Q: What does r²SCAN give for CdCu2GeTeSe3 (space group Cm) (remark: without LO-TO splitting)?
A: The highest Γ-point phonon frequency is 254 cm⁻¹.

Q: What does r²SCAN give for Pt₂CuGa (space group Cmmm) (remark: without LO-TO splitting)?
A: The highest Γ-point phonon frequency is 226 cm⁻¹.

Experiment gives BaSi2 (orthorhombic, Pnma) a highest zone-centre phonon of 486 cm⁻¹ (film, Raman microscopy).
Task: estimate the r²SCAN result for trigonal barium disilicide (remark: without LO-TO splitting).
Answer: highest Γ-point phonon frequency 402 cm⁻¹

Q: What does r²SCAN give for SrMg₂Sn₂ (space group I4/mmm) (remark: without LO-TO splitting)?
A: The highest Γ-point phonon frequency is 248 cm⁻¹.

Task: estimate the HSE06 result for Ga₃Al₂AsSb₄ (space group Imm2) ([010] axis strained uniaxially by -1.5%) (remark: without LO-TO splitting).
Answer: highest Γ-point phonon frequency 354 cm⁻¹

Task: estimate the HSE06 result for RaNiBr₆ (space group R3̄m) (in the RaPdBr₆ lattice) (remark: without LO-TO splitting).
Answer: highest Γ-point phonon frequency 280 cm⁻¹

Q: What does HISS+SOC give for BeGaAlTe₄ (space group I4̄) (remark: without LO-TO splitting)?
A: The highest Γ-point phonon frequency is 463 cm⁻¹.

Q: What does Stillinger-Weber (force field) give for Cd₃Zn₃S₄Te₂ (space group P3m1) (remark: without LO-TO splitting)?
A: The highest Γ-point phonon frequency is 438 cm⁻¹.

Q: What does r²SCAN give for Au₂Al₂Se₃Te (space group C2) (4 GPa) (remark: without LO-TO splitting)?
A: The highest Γ-point phonon frequency is 385 cm⁻¹.

Q: What does HSE06 give for Ag₄CuGaAs (space group P4/mmm) (remark: doubtful: it relaxed to a cell whose proportions differ from the given one's by over 8%; without LO-TO splitting)?
A: The highest Γ-point phonon frequency is 174 cm⁻¹.

Q: What does PBEsol give for lead hafnate (space group P2₁/m) (remark: without LO-TO splitting)?
A: The highest Γ-point phonon frequency is 670 cm⁻¹.

Task: estimate the SevenNet-l3i5 (machine-learned potential) result for BaZrP₂O₈ (space group P3̄m1) (remark: without LO-TO splitting).
Answer: highest Γ-point phonon frequency 1140 cm⁻¹

Task: estimate the PBEsol result for Mg3SnSe4 (space group P4/mmm) (on the lattice of Mg3SnS4) (remark: without LO-TO splitting).
Answer: highest Γ-point phonon frequency 326 cm⁻¹

Task: estimate the MACE-MPA-0+D3(BJ) (machine-learned potential) result for CuC₄N₂H₄Cl₂ (space group C2/m) (6 GPa) (remark: without LO-TO splitting).
Answer: highest Γ-point phonon frequency 3190 cm⁻¹

Task: estimate the r²SCAN result for V₆N (space group P3̄1m) (in the Mn₆N lattice) (remark: without LO-TO splitting).
Answer: highest Γ-point phonon frequency 855 cm⁻¹

Task: estimate the PET-MAD-S 1.6 (machine-learned potential) result for NaAlAsH (space group P63mc) (at 3 GPa) (remark: without LO-TO splitting).
Answer: highest Γ-point phonon frequency 1711 cm⁻¹

Task: estimate the MACE-MPA-0 (machine-learned potential) result for stannite Cu2HgGeS4 (space group I-42m) (-2.25% uniaxial strain along [110], other dimensions held) (remark: without LO-TO splitting).
Answer: highest Γ-point phonon frequency 340 cm⁻¹

Q: What does PBEsol give for Sc₅C₃N (space group P6₃mc) (shear strain of +3% between the [0001] and [11̄00] directions) (remark: doubtful: differences from other cells or methods may come from unequal k-meshes, smearings or other settings; without LO-TO splitting)?
A: The highest Γ-point phonon frequency is 636 cm⁻¹.

Task: estimate the r²SCAN result for Cs₄Au₂PBi (space group Amm2) (remark: without LO-TO splitting).
Answer: highest Γ-point phonon frequency 301 cm⁻¹

Q: What does PBEsol give for dicobalt silicide (space group Fm3̄m) (remark: without LO-TO splitting)?
A: The highest Γ-point phonon frequency is 433 cm⁻¹.

Task: estimate the PBEsol result for Be2STe (space group I-42d) (+2.4% biaxial strain in the (001) plane) (remark: without LO-TO splitting).
Answer: highest Γ-point phonon frequency 573 cm⁻¹

Task: estimate the HSE06 result for In2Se (space group Cmcm) (on the lattice of In2Te) (remark: without LO-TO splitting).
Answer: highest Γ-point phonon frequency 108 cm⁻¹

Task: estimate the PET-OMAD-S (machine-learned potential) result for Cu₂Al (space group Cmmm) (remark: without LO-TO splitting).
Answer: highest Γ-point phonon frequency 315 cm⁻¹

Q: What does r²SCAN give for CaY₂SnO₆ (space group R3) (remark: without LO-TO splitting)?
A: The highest Γ-point phonon frequency is 602 cm⁻¹.

Task: estimate the PET-OMat-S (machine-learned potential) result for CaIrMnSi₂ (space group I4̄m2) (remark: without LO-TO splitting).
Answer: highest Γ-point phonon frequency 362 cm⁻¹

Task: estimate the PBEsol result for Ti₃Ta₃C₄Si₂ (space group P3m1) (remark: without LO-TO splitting).
Answer: highest Γ-point phonon frequency 681 cm⁻¹

Task: estimate the PET-OMAD-S (machine-learned potential) result for Pd₄Zn₂GaSn (space group P4/mmm) (remark: without LO-TO splitting).
Answer: highest Γ-point phonon frequency 205 cm⁻¹

When unstrained ZnS (F-43m) is measured, the highest zone-centre phonon is 277.5 cm⁻¹ (16 K, Raman scattering).
Task: estimate the HSE06 result for wurtzite ZnS (space group P63mc) (+4.5% shear strain between [1-100] and [0001]) (remark: without LO-TO splitting).
Answer: highest Γ-point phonon frequency 334 cm⁻¹

Q: What does HISS give for Pt3Ni2Au (space group P4/mmm) (remark: doubtful; without LO-TO splitting)?
A: The highest Γ-point phonon frequency is 252 cm⁻¹.

Task: estimate the PBEsol result for ScGaAl2N4 (space group Cmmm) (+1% biaxial strain in the (100) plane) (remark: without LO-TO splitting).
Answer: highest Γ-point phonon frequency 719 cm⁻¹

Q: What does r²SCAN+rVV10 give for Pb5SnS5Te (space group P3m1) (remark: without LO-TO splitting)?
A: The highest Γ-point phonon frequency is 245 cm⁻¹.

Q: What does HSE06 give for ScPt₂Ga (space group P6₃/mmc) (remark: without LO-TO splitting)?
A: The highest Γ-point phonon frequency is 218 cm⁻¹.